{"formula": "ordered Ba₂AuAs₀.₅P₀.₅", "sg": "P2/m", "xc": "r2SCAN", "lattice constant a [Å]": 8.105, "lattice constant b [Å]": 4.761, "lattice constant c [Å]": 8.247}
{"formula": "silicon(IV) selenide", "sg": "Ibam", "xc": "HSE06+D3", "lattice constant a [Å]": 5.891, "lattice constant b [Å]": 10.43, "lattice constant c [Å]": 5.852, "experiment": "a = 5.998, b = 9.669, c = 5.851 Å (diffraction, on the paper's own axes)"}
{"formula": "D022 VPt3", "sg": "I4/mmm", "case": "As substituting for Pt (site 2 of 2), 1 in 24", "xc": "r2SCAN", "lattice constant a [Å]": 3.854, "lattice constant c [Å]": 7.971, "mean distance from the doped site to its 12 nearest neighbours [Å]": 2.769, "change in volume per atom [%]": 0.531}
{"formula": "Sn₃Si₅CGe₇", "sg": "Cm", "xc": "r2SCAN", "lattice constant a [Å]": 6.888, "lattice constant b [Å]": 3.977, "lattice constant c [Å]": 26.25}
{"formula": "sodium cadmium germanide Na₆CdGe₂", "sg": "C2/m", "xc": "r2SCAN", "lattice constant a [Å]": 10.03, "lattice constant b [Å]": 5.190, "lattice constant c [Å]": 9.175}
{"formula": "Cs2CoF6", "sg": "Fm-3m", "case": "Al substituting for Co, 1 in 4", "xc": "r2SCAN", "lattice constant a [Å]": 8.888, "mean distance from the doped site to its 6 nearest neighbours [Å]": 1.819, "change in volume per atom [%]": -0.756}
{"formula": "WZ indium monoarsenide", "case": "substitutional copper impurity at the indium site (Cu(In)), 1 out of 18", "xc": "r2SCAN", "lattice constant a [Å]": 4.270, "lattice constant c [Å]": 7.069, "mean distance from the doped site to its 4 nearest neighbours [Å]": 2.399, "change in volume per atom [%]": -2.017}
{"formula": "ScZrF6", "sg": "Fm-3m", "xc": "r2SCAN", "lattice constant a [Å]": 8.259}
{"formula": "CoTeS₂", "sg": "R-3m", "case": "substitutional phosphorus impurity at the sulfur site (P(S)), 7.14% P-doped", "xc": "r2SCAN", "lattice constant a [Å]": 3.419, "lattice constant c [Å]": 22.92, "mean distance from the doped site to its 3 nearest neighbours [Å]": 2.207, "change in volume per atom [%]": 0.862}
{"formula": "Cd₂HgSeTe₂", "sg": "Cmc2₁", "case": "substitutional chlorine impurity at the selenium site (Cl(Se)), 1 out of 6", "xc": "r2SCAN", "lattice constant a [Å]": 13.67, "lattice constant b [Å]": 7.942, "lattice constant c [Å]": 7.472, "mean distance from the doped site to its 4 nearest neighbours [Å]": 3.035, "change in volume per atom [%]": 1.898}
{"formula": "NbAgGa₂ intermetallic", "sg": "P4/mmm", "xc": "r2SCAN", "lattice constant a [Å]": 4.135, "lattice constant c [Å]": 3.782}
{"formula": "ordered In₀.₆Ga₀.₄P₀.₈As₀.₂", "sg": "Cm", "xc": "r2SCAN", "lattice constant a [Å]": 13.46, "lattice constant b [Å]": 4.065, "lattice constant c [Å]": 10.00}
{"formula": "TaPtIn intermetallic", "sg": "F-43m", "xc": "HSE06", "lattice constant a [Å]": 6.212, "density [g/cm³]": 13.60, "mean distance to the nearest neighbour [Å]": 2.690, "mean distance from In to its 4 nearest neighbours [Å]": 2.690}
{"formula": "Ag₆GeSO₈", "sg": "I4₁/amd", "case": "substitutional mercury impurity at the silver site (Hg(Ag)) (5-fold site), 1 out of 12", "xc": "r2SCAN", "lattice constant a [Å]": 7.015, "lattice constant c [Å]": 18.31, "mean distance from the doped site to its 2 nearest neighbours [Å]": 2.211, "change in volume per atom [%]": 1.039}
{"formula": "lanthanum palladium gallium germanide La₃PdGa₃Ge₂", "sg": "P-62m", "xc": "r2SCAN", "lattice constant a [Å]": 7.332, "lattice constant c [Å]": 4.406, "density [g/cm³]": 7.104, "mean distance to the nearest neighbour [Å]": 2.870, "shortest distance between two atoms [Å]": 2.746}
{"formula": "ScHf2Zr3N6", "sg": "C2/m", "xc": "r2SCAN", "lattice constant a [Å]": 5.562, "lattice constant b [Å]": 9.631, "lattice constant c [Å]": 5.590, "density [g/cm³]": 8.929, "mean distance to the nearest neighbour [Å]": 2.256, "β of the conventional cell [°]": 109.3}
{"formula": "ordered In₀.₈Al₀.₂As₀.₂Sb₀.₈", "sg": "Imm2", "case": "substitutional germanium impurity at the antimony site (Ge(Sb)) (site 2 of 4), 1 out of 12", "xc": "r2SCAN", "lattice constant a [Å]": 4.462, "lattice constant b [Å]": 4.506, "lattice constant c [Å]": 31.98, "mean distance from the doped site to its 4 nearest neighbours [Å]": 2.624, "change in volume per atom [%]": -1.375}
{"formula": "NbO-type molybdenum mononitride", "xc": "r2SCAN", "lattice constant a [Å]": 4.094}
{"formula": "PtAu₂Zn intermetallic", "sg": "I-4m2", "xc": "r2SCAN", "lattice constant a [Å]": 4.027, "lattice constant c [Å]": 7.874}
{"formula": "ordered Mg₀.₂Hg₀.₆Zn₀.₂Te", "sg": "Cm", "xc": "r2SCAN", "lattice constant a [Å]": 7.907, "lattice constant b [Å]": 4.565, "lattice constant c [Å]": 18.88}
{"formula": "bismuth aluminum oxide BiAlO₃", "sg": "P4mm", "case": "substitutional germanium impurity at the bismuth site (Ge(Bi)), 1 out of 8", "xc": "HSE06", "lattice constant a [Å]": 3.595, "lattice constant c [Å]": 4.564, "mean distance from the doped site to its 4 nearest neighbours [Å]": 1.911, "change in volume per atom [%]": 0.050}
{"formula": "GdCuCd", "sg": "P31m", "case": "Pt substituting for Cu (6-fold site), 1 in 9", "xc": "PBEsol", "lattice constant a [Å]": 7.360, "lattice constant c [Å]": 3.949, "mean distance from the doped site to its 6 nearest neighbours [Å]": 2.784, "change in volume per atom [%]": 0.832}
{"formula": "HgIn₂Se₂Te₂", "sg": "C2", "case": "substitutional gallium impurity at the indium site (Ga(In)) (site 1 of 2), 1 out of 10", "xc": "r2SCAN", "lattice constant a [Å]": 8.593, "lattice constant b [Å]": 11.96, "lattice constant c [Å]": 6.153, "mean distance from the doped site to its 4 nearest neighbours [Å]": 2.543, "change in volume per atom [%]": -1.219}
{"formula": "Yb₃Co intermetallic", "sg": "Pnma", "xc": "r2SCAN", "lattice constant a [Å]": 7.236, "lattice constant b [Å]": 9.049, "lattice constant c [Å]": 6.121, "density [g/cm³]": 9.582, "mean distance to the nearest neighbour [Å]": 2.739, "shortest distance between two atoms [Å]": 2.684}